inverse perovskite Sc3InC: calculated and measured properties

Lattice constant a. Calculations give 4.557 Å with PBE, 4.55 Å with r2SCAN and 4.506 Å with PBEsol. Measurements give 4.54 Å (powder).